1. ordered Sn0.125Si0.875C (space group P3m1, trigonal): HSE06@PBE calculated bandgap energy 1.76 eV
2. cubic calcium titanium oxide: optB88-vdW calculated bandgap energy 1.87 eV; vs observed: CaTiO3 (orthorhombic perovskite, Pnma): band gap = 3.62 eV (powder, 300 K, UV-vis diffuse reflectance)
3. Cu2WS4 (space group P-42m), +1.5% biaxial strain in the (001) plane: PBE0 calculated bandgap energy 2.85 eV; vs observed: Cu2WS4 (I-42m): optical gap = 2.1 eV (roughly, at an unstated temperature, by diffuse reflectance, on a powder)
4. AlBNP (space group P3m1, trigonal), (0001) biaxial strain, ε_∥ = +2%, ε_⊥ = 0: HSE06@PBE calculated bandgap energy 1.99 eV
5. MoHfS2Te2 (space group P3m1, trigonal): HSE06 calculated bandgap energy 0.00 eV
6. C40 niobium disilicide (space group P6_422, hexagonal), +1.5% [1-100] uniaxial strain: AM05 calculated bandgap energy 0.00 eV; vs observed: unstrained NbSi2 (P6222): band gap = 0 eV (a metal, no gap)
7. Nb8Ni2SnSi (space group P422), +1.5% biaxial strain in the (110) plane: PBEsol calculated bandgap energy 0.00 eV
8. CoMgO2 (space group Pmn2_1, orthorhombic), +1% (010) biaxial strain: PBE+U calculated bandgap energy 1.09 eV